First-principles data

monoclinic Al2S3 (C2/m), neutral Al antisite on the S site (AlS) (site 3 of 3), 60-atom supercell / DFT (PBEsol) / cell spin magnetic moment: 1 μB / maximum local spin moment: 0.146 μB
ZrRhAs (F-43m) / DFT (PBEsol) / theoretical smallest valence-to-conduction band gap at the same k-point: 1.394 eV
rhombohedral AlC2KO6 (R-3), neutral vacant Al site (VAl), 40-atom supercell / r2SCAN0 / theoretical largest eigenvalue gap in the neighborhood of the Fermi level: 5.971 eV / theoretical HOMO-LUMO gap: 0.000 eV / cell spin magnetic moment: 3 μB / maximum local spin moment: 0.261 μB
RuB (P-6m2), (11-20) surface, 9.9 Å film / optPBE-vdW / surface energy σ: 3.08 J m-2
rammelsbergite (NiAs2) (Pnnm) / DFT (PBEsol) / atomic volume: 16.1 Å^3/atom [experiment: volume 16.29 Å³/atom (diffraction)]
hexagonal Si3Y5 (P63/mcm), Co on the Si site (CoSi), substituted fraction x = 1/12 / OFR2 (remark: doubtful: it includes the strain energy of another functional's geometry) / energy of substitution: 2.39 eV
monoclinic Ge3Sb2Se2Te4 (Cm), neutral Se antisite on the Sb site (SeSb) (site 2 of 2), 33-atom cell, chemical potentials of the pure elements / PET-OMat-S (machine-learned potential) (remark: doubtful: it includes the strain energy of another functional's geometry) / E_form: 0.68 eV
monoclinic BCs3P2 (C2/c), (110) slab, film thickness 19.8 Å / DFT (PBEsol) / theoretical smallest valence-to-conduction band gap at the same k-point: 1.497 eV
monoclinic Au8Pd3 (C2/m), neutral vacant Pd site (VPd) (next to 11 Au and 1 Pd), supercell of 33 atoms, under gold-rich conditions / DFT (PBEsol) / E_form: 0.68 eV
orthorhombic Al2GaLaPd (Imm2) / DFT (PBEsol) (remark: without LO-TO splitting) / highest optical phonon frequency at Γ: 323 cm-1
tetragonal Br4Cu2Zn (I-42m), (101) slab, film thickness 14.9 Å / HSE06 hybrid DFT / EA: 3.47 eV
KMnF4 (P21/c), neutral O interstitial, 24-atom cell / PBEsol+U / cell spin magnetic moment: 16 μB / maximum local spin moment: 3.852 μB
Hf5In3 (Cmmm), neutral Hf vacancy (site 3 of 3), 32-atom cell / HSE06 hybrid DFT / near-Fermi-level density of states (DOS, window half-width ≈ 0.4 eV): 0.631 states/eV per atom
hexagonal Al3Ga2SnSr5 (P-6m2), neutral Al antisite on the Ga site (AlGa), 33-atom supercell / r2SCAN meta-GGA / near-Fermi-level density of states (DOS, window half-width ≈ 0.4 eV): 0.331 states/eV per atom
BiScTe3, neutral vacant Sc site (VSc) in a sheet, 35-atom supercell / HSE06 hybrid DFT / thickness between the outermost atoms: 7.205 Å / avg. 1NN radial relaxation around the defect (+ outward, − inward): -0.017 Å / largest displacement of a host atom: 0.128 Å
orthorhombic H4Li3Rh (Cmcm), neutral vacant H site (VH) (site 2 of 2), 48-atom cell, chemical potentials of the pure elements / mBEEF (remark: doubtful: it includes the strain energy of another functional's geometry) / E_form: 1.45 eV